Task: estimate the HSEsol result for PbTi2SnO6 in P4mm (+1.5% biaxial strain in the (110) plane, other dimensions held).
Answer: theoretical smallest direct gap 2.990 eV

Task: estimate the PBE result for FeLa₂O₆Sc in P4/mmm.
Answer: density of states within about 0.2 eV of the Fermi level 0.443 states/eV per atom and spin polarisation near the Fermi level -78.30 %

Q: What does GFN1-xTB (tight binding) give for MoNb₂S₈W in Cm (biaxial ε∥ = -2.4%, (100) plane)?
A: The density of states within about 0.4 eV of the Fermi level is 0.629 states/eV per atom.

Task: estimate the PET-MAD-S 1.6 (machine-learned potential) result for Al₂NbNi₉ in P4/mmm.
Answer: volume 11 Å³/atom

Q: What does PBE give for KBiHf2O6 in Pmm2 (+3% uniaxial strain along [010])?
A: The energy relative to the unstrained cell is 7.019 meV/atom and the uniaxial stress, positive in tension is 5.157 GPa.

Q: What does PBEsol give for 27R-silicon carbide in R3m (uniaxial ε_[11̄00] = +2%, ε⊥ = 0)?
A: The hole mass (harmonic mean over directions) is 0.571 m_e, the energy relative to the unstrained cell is 6.186 meV/atom and the uniaxial stress, positive in tension is 9.533 GPa.
When SiC (6H, P63mc) is measured, the hole mass is 1 m_e (p-type, Hall measurements).

Task: estimate the LDA result for NiRuSi₂Ta₂ in R3̄m (with the lattice vectors of Hf₂RuNiSi₂).
Answer: theoretical band gap 0.0 eV

Task: estimate the PBEsol result for Cs2MoNaF6 in Fm-3m (+1.2% biaxial strain in the (111) plane).
Answer: largest spin moment on one atom 2.515 μB

Task: estimate the PBEsol result for dicopper tin trisulfide (Cu₂SnS₃) in Cm (ε_[100] = -1%, uniaxial).
Answer: theoretical band gap 0.0 eV

Task: estimate the rev-vdW-DF2 result for BiGe₂Sb₃Se₈ in Cm.
Answer: mean distance from the Se site to its first shell of neighbours 2.922 Å

Task: estimate the PBEsol result for Cs₂Pt₃S₂Se₂ in Fmm2 (ε_[100] = +1.5%, uniaxial).
Answer: volume 28 Å³/atom

Q: What does MACE-MPA-0 (machine-learned potential) give for As₂CaZn₂ in P3̄m1?
A: The volume is 22 Å³/atom.
Measurements on As2CaZn2 (P-3m1) find a volume of 21.03 Å³/atom (diffraction).